DFT results

Within PET-OMAD-S (machine-learned potential), the hafnium platinum silicide HfPtSi₂ [Pmn2₁] is found to have a V/N of 15.2 Å^3/atom.
Within PBE+D3(BJ), 3R-MoSSe [R3m] is found to have a V/N of 18.3 Å^3/atom.
Ba2ZrTiO6 [P4/mmm] was studied in MACE-MPA-0 (machine-learned potential), where its V/N equals 14.2 Å^3/atom.
wurtzite ZnSe was studied in PET-OMAD-S+D3(BJ) (machine-learned potential), where its V/N equals 21.7 Å^3/atom. When it is measured, the volume is 22.39 Å³/atom (diffraction).
the barium tin zirconium oxide BaSnZr₂O₆ [Pmm2] was studied in PBEsol, where its V/N equals 14.5 Å^3/atom.
Co₂BaAs₂O₈ [R3̄] was studied in MACE-MPA-0 (machine-learned potential), where its V/N equals 14.1 Å^3/atom. As measured, it has a volume of 13.08 Å³/atom (293 K, diffraction).
Within PBEsol, the ruthenium phosphide Ru₂P [Fm3̄m] is found to have a V/N of 13.8 Å^3/atom. When Ru2P (Pnma) is measured, the volume is 13.09 Å³/atom (diffraction).
the cobalt ruthenium nickel silicide Co₂RuNi₂Si₁₀ [Imm2] was studied in PBE, where its V/N equals 13.5 Å^3/atom.